Computed values

Calculations on rock-salt cadmium monosulfide [Fm$\bar{3}$m] (2.5 GPa) with WC yield a volume of 19 Å³/atom. Experimentally, CdS (F-43m) at ambient pressure has a volume of 24.81 Å³/atom (diffraction). Calculations on Ba$_2$IrO$_6$ [Fm$\bar{3}$m] with PET-OMat-S (machine-learned potential) yield a volume of 16 Å³/atom. With DFT (r2SCAN), we obtain for D03 Fe$_3$Ge (remark: doubtful) a volume of 12 Å³/atom. Experimentally, Fe3Ge (P63/mmc) has a volume of 12.21 Å³/atom (diffraction). With HSE06+D3, we obtain for germanium disulphide (GeS$_2$) [P2$_1$/c] a volume of 26 Å³/atom. Experiment gives GeS2 (I-42d) a volume of 22.88 Å³/atom (diffraction). Calculations on Al6GaP4As3 [R3m] (+1.6% biaxial strain in the (0001) plane) with DFT (PBEsol) yield a volume of 22 Å³/atom. With DFT (r2SCAN), we obtain for Pt$_2$GeSi [Pmc2$_1$] a volume of 16 Å³/atom. With MACE-MPA-0 (machine-learned potential), we obtain for SrV$_2$MoO$_8$ [C2/m] (-0.75% equibiaxial strain in (010)) a volume of 16 Å³/atom. Calculations on Ti$_6$Y$_2$N [P$\bar{3}$m1] (1.5 GPa) with CHGNet 0.3.0 (machine-learned potential) yield a volume of 18 Å³/atom. Calculations on GeIn2S4 [I-4m2] with PET-OMAD-S (machine-learned potential) yield a volume of 21 Å³/atom. With DFT (PBEsol), we obtain for Y$_4$Au$_4$SiGe$_3$ [Cm] (-2.4% equibiaxial strain in (010)) a volume of 20 Å³/atom. Calculations on Co$_2$AgCuAl$_6$ [P3m1] with DFT (r2SCAN) yield a volume of 15 Å³/atom. With DFT (PBEsol), we obtain for Co4Cu5Ni [P2/m] (-0.8% uniaxial strain along [100]) a volume of 11 Å³/atom. With DFT (PBEsol), we obtain for Cd$_3$PbSeTe$_3$ [P3m1] a volume of 35 Å³/atom. With DFT (r2SCAN), we obtain for MgNi$_4$Ga$_3$ [R$\bar{3}$m] a volume of 12 Å³/atom. Calculations on WGaP [C2] (+4.5% equibiaxial strain in (001)) with MACE-MPA-0 (machine-learned potential) yield a volume of 15 Å³/atom. With r2SCAN+rVV10, we obtain for tetragonal CHN (3 GPa) a volume of 10 Å³/atom. With DFT (PBEsol), we obtain for Pb2HfNbO6 [P4/mmm] a volume of 14 Å³/atom. Calculations on K$_3$In$_2$Br$_5$ [I4/mmm] (-3.6% equibiaxial strain in (100)) with PET-OMat-S (machine-learned potential) yield a volume of 36 Å³/atom. Calculations on Pt$_2$S$_2$SeTe [P2$_1$/m] with PET-OMat-S (machine-learned potential) (remark: doubtful: it relaxed to a cell whose proportions differ from the given one's by over 8%) yield a volume of 23 Å³/atom. Calculations on Ni5Si [Cmmm] (spins ferromagnetic) with DFT (PBEsol) yield a volume of 10 Å³/atom. Calculations on TiHfCN [P4/mmm] with DFT (PBEsol) yield a volume of 11 Å³/atom. Calculations on Na$_3$Ba$_3$As$_2$Bi [P$\bar{6}$2m] (3 GPa) with hybrid DFT (HSE06) yield a volume of 30 Å³/atom. With PET-OMAD-S (machine-learned potential), we obtain for Hf$_3$Pt$_5$ [Pbam] a volume of 17 Å³/atom. Calculations on Nb$_6$CuAsP [P$\bar{6}$] (+1.2% equibiaxial strain in (0001)) with DFT (r2SCAN) yield a volume of 17 Å³/atom.